Calculated properties

Compound; Space group; System; lab value; Method; Remark; Result
monoclinic AuAl; P21/m, No. 11; -; band gap = 0 eV (monoclinic B31, metallic, no gap); HSE06; -; calculated energy gap 0.00 eV
SrGe2I6; C2/m; -; -; rev-vdW-DF2; -; electron band mass 0.46 m_e
trigonal Ta3NbW2C3; P3m1, No. 156; -; -; BEEF-vdW; -; calculated energy gap 0.00 eV
hexagonal IrNi3SiGe; P-6m2, No. 187; -; -; PBEsol; -; DOS within ~0.2 eV of EF 0.594 states/eV per atom
monoclinic Y3CoC4; C2/m, No. 12; at the lattice parameters of Ca3CoC4; -; r²SCAN; -; Debye temperature ΘD from the average sound velocity 345.3 K
tetragonal RuPt6Ni; P4/mmm, No. 123; -; -; LDA; -; average volume per atom 14.0 Å^3/atom
NaLaIn2I6; R3; -4.5% uniaxial strain along [0001], other dimensions held; -; PBEsol; doubtful: two programs disagree under PBEsol; electron band mass 2.46 m_e
orthorhombic AuZn5; Amm2, No. 38; -; -; r²SCAN; -; formation enthalpy -0.09 eV per atom
FeSi2; Cmce; -; -; HSE06; -; largest Si–ligand distance in the first coordination shell 2.562 angstrom
monoclinic NbSn2S6; C2/m, No. 12; at the lattice parameters of VSn2S6; -; r²SCAN+D3(BJ); -; "DOS within ~0.2 eV of EF 0.211 states/eV per atom; GH 25.34 GPa; VRH Young's modulus 63.79 GPa; Poisson's ratio from the Hill-averaged bulk and shear moduli 0.259"
trigonal Fe2Sn; P-3m1, No. 164; -; -; RPA@PBEsol; doubtful: it includes the strain energy of another functional's geometry; formation enthalpy 0.13 eV per atom
rhombohedral MnTe2; R-3m, No. 166; under biaxial strain of -2.4% in the (0001) plane; unstrained MnTe2 (pyrite, Pa-3): ordered moment = 5 μB (for Mn); rev-vdW-DF2; -; "DOS within ~0.2 eV of EF 0.697 states/eV per atom; degree of spin polarisation around EF -22.96 %; maximum spin magnetic moment on a single atom 2.767 μB; strain energy per atom 5.001 meV atom⁻¹; mean in-plane normal stress in the tension-positive convention -1.202 GPa"
Fe5Co2Ni5; C2/m; -; -; PBEsol; -; "DOS within ~0.4 eV of EF 0.980 states/eV per atom; degree of spin polarisation around EF -43.51 %; GH 93.63 GPa; VRH Young's modulus 245.6 GPa; maximum spin magnetic moment on a single atom 2.664 μB; Poisson's ratio from the Hill-averaged bulk and shear moduli 0.312"
trigonal MgHg7S4Se4; P3m1, No. 156; under biaxial strain of -1.2% in the (11-20) plane; -; r²SCAN; -; average volume per atom 27.2 Å^3/atom
tetragonal V2FeCo; P4/mmm, No. 123; -; -; SCAN; -; calculated energy gap 0.00 eV
orthorhombic In3AlSbP2As; Ima2, No. 46; under biaxial strain of +2% in the (001) plane; -; r²SCAN; -; average volume per atom 27.6 Å^3/atom
CO2; Fm-3m; -; -; r²SCAN+rVV10; -; "DOS within ~0.4 eV of EF 0.624 states/eV per atom; energy difference ΔE with respect to the Pbcn phase 3808 meV atom⁻¹"
tetragonal EuAg2Si2; I4/mmm, No. 139; -; volume = 19.37 Å³/atom (diffraction); PET-OMat-S (machine-learned potential); -; average volume per atom 19.7 Å^3/atom
rhombohedral In4Al3Sb2As5; R3m, No. 160; under biaxial strain of -0.8% in the (10-10) plane; -; PBEsol; -; "strain energy per atom 0.972 meV atom⁻¹; mean in-plane normal stress in the tension-positive convention -0.780 GPa"
rhombohedral GeSi8C; R3m, No. 160; at the lattice parameters of SnSi8C; -; PET-MAD-S 1.6 (machine-learned potential); -; "GH 55.53 GPa; VRH Young's modulus 133.6 GPa; C11 143.1 GPa; C12 43.45 GPa; C13 28.73 GPa; C33 189.5 GPa"
orthorhombic ordered Sn0.25Ge0.75Te; Pmmm, No. 47; -; -; SCAN0; -; calculated minimum direct energy gap 0.483 eV
CdNi5; Cmmm; -; -; rVV10; -; net magnetic moment μ 0.36 μB/atom
tetragonal InSnP; I4mm, No. 107; -; -; SCAN+rVV10; -; "DOS within ~0.2 eV of EF 0.446 states/eV per atom; avg. Fermi velocity vF 9.556 10⁵ m/s"
cubic Mg2Y6N; Fm-3m, No. 225; under biaxial strain of -1.6% in the (001) plane; -; r²SCAN; -; "ρ_calc 4.173 g/cm^3; average distance from each atom to its closest neighbor 2.622 angstrom; distance from yttrium to the closest atom in its first coordination shell 2.379 angstrom; largest Y–ligand distance in the first coordination shell 2.410 angstrom; out-of-plane strain ε⊥ for the (001) orientation 1.248 %"
monoclinic Ag2HgSnSTe3; Cm, No. 8; under biaxial strain of +0.8% in the (010) plane; -; PET-OMat-S (machine-learned potential); -; average volume per atom 32.6 Å^3/atom
rhombohedral Rb2InBiI6; R3, No. 146; -; -; TASK; -; electron band mass 0.33 m_e
trigonal Cd3Se2Te; P31m, No. 157; -; -; Stillinger-Weber (force field); -; average volume per atom 29.7 Å^3/atom
triclinic Ta2In2O2BrCl7; P1, No. 1; -; -; rev-vdW-DF2; doubtful; electron band mass 0.84 m_e
rhombohedral Au3Cu2; R-3m, No. 166; -; -; PBEsol; -; formation enthalpy 0.04 eV per atom
hexagonal Rb2KAs; P63/mmc, No. 194; under biaxial strain of -0.5% in the (0001) plane; -; PBEsol; -; average volume per atom 39.4 Å^3/atom
Ti3S; P6322; -; -; PBEsol; -; formation enthalpy -0.70 eV per atom
hexagonal Y3IrCuNiAl3; P-62c, No. 190; -; -; PBEsol; -; formation enthalpy -0.64 eV per atom